DFT results

According to r2SCAN+U, CuO6V2 (C2) (remark: the magnetic order is undecided) has a largest atomic moment of 0.71 μB, a magnetisation of 0.08 T and a lead of parallel spins over the best other order of 0.0 meV per magnetic atom. Experiment gives CuO6V2 (triclinic, P-1) an ordered moment of 0.72 μB (for Cu, 0 K, powder neutron diffraction with NMR extrapolation).

According to r2SCAN+rVV10, Ge2Se4Ta (P-3m1) has a volume of 22.9 Å³ per atom.

According to r2SCAN+rVV10, BeGeW2Te6 (P1) has a volume of 26.6 Å³ per atom.

According to DFT-r2SCAN, CaGaNb6 (P4/nmm) has a density of 7.06 g/cm³, an energy above competing phases of 47 meV/atom, a cohesive energy of 5.54 eV/atom and a states at Fermi level of 1.09 per eV per atom.

At the DFT-r2SCAN level, Fe3Ni13 (P-6m2) shows a density of 8.97 g/cm³, an energy above competing phases of 20 meV/atom, a cohesive energy of 4.73 eV/atom and a states at Fermi level of 0.74 per eV per atom.

At the DFT-r2SCAN level, the (100) face of FeIn6Rh (Pmn21) shows a surface energy of 0.88 J/m².

According to DFT-r2SCAN, N2SSr2 (P42/mmc) has a net moment of 0.00 μB per atom.

At the the learned potential PET-MAD, at its own relaxed structure and not DFT's level, CO3Tl2 (P21/m) shows a volume in a learned potential, at its own relaxed structure of 18.60 Å³ per atom, a formation energy in a learned potential, at its own relaxed structures of -1.219 eV per atom and an energy above rivals in a learned potential, at its own relaxed structures of 13 meV per atom. In the lab, CO3Tl2 (C2/m) shows a formation enthalpy of -700 kJ/mol (298 K).

At the LAK level, Mg3P4Sr2Zn (P-3m1) shows an energy of formation of -1.05 eV per atom.

According to DFT-r2SCAN, SrZr2O5 (P63) has a volume of 14.0 Å³ per atom.

At the DFT-r2SCAN level, GeHf2Ni (P21/m) shows a density of 11.71 g/cm³, an energy above competing phases of 39 meV/atom, a cohesive energy of 5.97 eV/atom and a states at Fermi level of 0.61 per eV per atom.

At the DFT-r2SCAN level, Cs3Au3Bi2 (C2/c) shows a density of 7.00 g/cm³, an energy above competing phases of 43 meV/atom and a cohesive energy of 2.53 eV/atom.

At the a learned potential, on a structure that the potential relaxed and DFT didn't level, Nb3Rh2As2 (C2/c) shows a volume by a learned potential, on a structure that it relaxed and DFT didn't of 15.97 Å³ per atom, a formation energy by a learned potential, on a structure that it relaxed and DFT didn't of -0.417 eV per atom and an energy above rivals by a learned potential, on a structure that it relaxed and DFT didn't of 274 meV per atom.

According to DFT-r2SCAN, Cu3O4V (I-42m) has an energy of formation of -1.32 eV per atom.

At the r2SCAN+U level, LuMnMoO4 (Imma) shows an energy of formation of -2.65 eV per atom.

At the DFT-r2SCAN level, Al3C3Mn (R3m) shows a volume of 11.5 Å³ per atom.

According to r2SCAN+rVV10, La2Mg2Te5 (R-3m) has a volume of 36.7 Å³ per atom.

According to r2SCAN+rVV10, Rb2CuPd2S4 (Fmmm) has an energy of formation of -0.78 eV per atom.

According to r2SCAN+rVV10, BiMnSi2 (P2/m) has a net moment of 0.00 μB per atom.

At the DFT-r2SCAN level, the (211) surface of KNaTc2O6 (Fm-3m) shows a surface energy of 0.89 J/m².

At the DFT-r2SCAN level, full-Heusler Fe2SiTi shows a bulk modulus of 251 GPa.

According to DFT-HSE06, Co2NBr (C2) has a computed least direct gap of 1.88 eV.

According to r2SCAN+U, Cu2GeO4 (P42/mcm) has an energy of formation of -1.19 eV per atom.

At the derived from G0W0 from HSE06 level, B2S3 (Cc) (start: HSE06) shows a widening of HSE06's gap by G0W0 of 1.53 eV.

According to DFT-r2SCAN, AlNb3O6 (R3m) has a volume of 11.9 Å³ per atom.

According to DFT-r2SCAN, B2O3 (Cmc21) has a shear modulus of 166 GPa and a Young's modulus of 370 GPa. Experiment gives B2O3 (amorphous) a shear modulus of 6.8 GPa (glass, listed for glass transition range) and a Young's modulus of 17 GPa.

At the DFT-r2SCAN level, CoN2P (Fdd2) shows a volume of 9.5 Å³ per atom.

At the DFT-r2SCAN level, the (100) face of GeO6Tc2 (Pbcn) shows a surface energy of 1.39 J/m².

According to r2SCAN+U, Cu8Fe6O15Sr2 (C2) has a net moment of 0.00 μB per atom.

According to r2SCAN+rVV10, Reuss's bound at 300 K, HfS6Ti2 (P-31m) has a Reuss bulk modulus at 300 K by r2SCAN of 27.0 GPa.

At the DFT-r2SCAN level, Mn5Pt2S12 (I41/amd) (remark: the magnetic order is undecided) shows a largest atomic moment of 3.93 μB, a magnetisation of 0.14 T and a size of the spin polarisation at Fermi level of 16 %.

At the DFT-r2SCAN level, As2BaO5Zn (Cmcm) shows a volume of 16.5 Å³ per atom.